Computed values

Crystal, Symmetry, System, Theory, Remark, Result, expt.
L10 MnNi, P4/mmm, at 3 GPa, PBE, -, magnetic moment 0.00 μB/atom, -
tetragonal RuCoNiSi6, I4mm, under 1.5 GPa, r2SCAN, -, a 3.761 Å; c-axis length 16.86 Å; ρ 5.392 g/cm³; average nearest-neighbor distance ⟨dNN⟩ 2.313 Å; minimum first-shell distance around Co 2.279 Å; longest Co–X distance (X = first-shell neighbor) 2.306 Å, -
tetragonal Li6O2ClBr, P4/mmm, (001) plane strained biaxially by +1%, LDA, -, electron effective mass 0.41 mₑ, -
tetragonal C5SiN8, I-4, -, PBEsol, -, mean atomic volume 6.4 Å³/atom, -
hexagonal WVS2Se2, P-6m2, "+2% strain along the [1-100] axis, no transverse cell relaxation", LDA, -, magnetic moment 0.00 μB/atom, -
hexagonal In2GaAlSe6, P-6m2, -, MACE-MPA-0 (machine-learned potential), -, mean atomic volume 25.2 Å³/atom, -
monoclinic Ni3Ga2Sb2, C2/m, +1.5% strain applied along the [100] axis, PBE, -, a 12.46 Å; cell length b 3.805 Å; c-axis length 5.683 Å; ρ 7.621 g/cm³; average nearest-neighbor distance ⟨dNN⟩ 2.449 Å; minimum first-shell distance around Ga 2.411 Å, -
tetragonal lead zirconate titanate 50/50, P4mm, -2% strain applied along the [110] axis, SCAN, -, calculated E_gap 2.03 eV, -
tetragonal Cu2OSe, P-4m2, -, PBE, -, density of electronic states g(E) within roughly 0.2 eV on either side of the Fermi level 0.442 states/eV per atom; ⟨vF⟩ 4.627 10⁵ m/s, -
trigonal MgZnO2, P3m1, "P3m1 chemical order, 33% hetero-pairs", rigid-ion Morse (force field), -, mean atomic volume 11.9 Å³/atom, -
zinc-blende mercuric telluride, -, -, PBE+D3, -, mean atomic volume 36.1 Å³/atom, volume 34.01 Å³/atom (diffraction)
monoclinic ZrTi3Si4, Pm, -, LDA, doubtful: it includes the strain energy of another functional's geometry, formation energy from the elements -0.89 eV atom⁻¹, -
monoclinic PtPdNi2Si4, Pm, "(001) in-plane biaxial strain of +2%, no out-of-plane cell relaxation", PBEsol, -, calculated E_gap 0.00 eV, -
monoclinic Ni2GeSi, P21, (001) plane strained biaxially by -1.6%, PBEsol, -, density of electronic states g(E) within roughly 0.2 eV on either side of the Fermi level 0.372 states/eV per atom; strain energy 2.781 meV per atom; average of the two in-plane principal stresses (tension taken as positive) -2.203 GPa, -
Ga4SeS3, -, "two-dimensional crystal, in-plane uniaxial ε = +1.6%, ⊥ shortest lattice translation, other dimensions kept constant", r2SCAN+D3(BJ), doubtful, IP 6.38 eV, -
trigonal GeSc4Te7, P-3m1, (0001) plane strained biaxially by +1.6%, vdW-DF-cx, -, calculated smallest direct gap 0.962 eV, -